BC₂N [Pmm2, orthorhombic] (-2.25% biaxial strain in the (100) plane, other dimensions held) was studied in SevenNet-0+D3(BJ) (machine-learned potential), where its frequency of the lowest Γ-point optical mode (negative values denote imaginary frequencies) equals 652.2 cm^-1.
Within PET-OMat-S (machine-learned potential), cristobalite-type AlPO4 [I-4] is found to have a volume of 16 Å3/atom. Measurements on AlPO4 (P3121) find a volume of 12.86 Å³/atom (diffraction).
Within optB88-vdW, rock-salt HfC [Fm-3m] (-3% uniaxial strain along [001]) is found to have a frequency of the lowest Γ-point optical mode (negative values denote imaginary frequencies) of 390.8 cm^-1.
ordered ZnS₀.₅Se₀.₅ [R3̄m, rhombohedral] was studied in MACE-MPA-0 (machine-learned potential), where its volume equals 18 Å3/atom.
NbSi4C5 [Imm2] was studied in MACE-MPA-0 (machine-learned potential), where its volume equals 11 Å3/atom.
AlB₃Sb₄ [P4̄3m, cubic] (+6.75% shear strain between [001] and [110]) was studied in CHGNet 0.3.0 (machine-learned potential), where its strain energy equals 3.875 meV/atom and its τ equals 1.235 GPa.
Within PET-OMat-S (machine-learned potential), W₅Mo₂ [Fmmm, orthorhombic] is found to have a volume of 16 Å3/atom.
Ti₂PtCu [P4mm, tetragonal] was studied in DFT-LDA, where its ΔEf equals -0.5 eV per atom.
HfZr₂TaN₄ [P4mm, tetragonal] (on the lattice of HfZr2VN4) was studied in BLYP, where its density of electronic states g(E) within roughly 0.2 eV on either side of the Fermi level equals 0.341 states/eV per atom.
Within PBE+D3(BJ), ordered WS₀.₅Se₁.₅ [P3̄m1, trigonal] (P-3m1 order with 20% unlike pairs) is found to have a volume of 19 Å3/atom.
trigonal Se was studied in DFT (PBE) (remark: doubtful: it relaxed to a cell whose proportions differ from the given one's by over 8%), where its C33 equals 69.54 GPa, its C44 equals 11.23 GPa, its Poisson's ratio (Voigt–Reuss–Hill average) equals 0.212, its polycrystalline longitudinal sound velocity equals 1.971 km s⁻¹, its transverse wave speed cT in a polycrystalline solid equals 1.191 km s⁻¹ and its ΘD (elastic) equals 126.2 K. Experiment gives it a C33 of 74.1 GPa (hexagonal, single crystal, 300 K), a C44 of 14.9 GPa (hexagonal, single crystal, 300 K), a Poisson's ratio of 0.27 (trigonal, isotropic value calculated from elastic data), a longitudinal speed of sound of 3350 m/s, or 3.35 km/s (293 K) and a Debye temperature of 152 K (calorimetric, limit T to 0 K). Experiment gives Se (amorphous) a transverse speed of sound of 0.96 km/s (290 K).
Re₂Zn [I4/mmm, tetragonal] was studied in DFT (PBE), where its frequency of the lowest Γ-point optical mode (negative values denote imaginary frequencies) equals 172.4 cm^-1.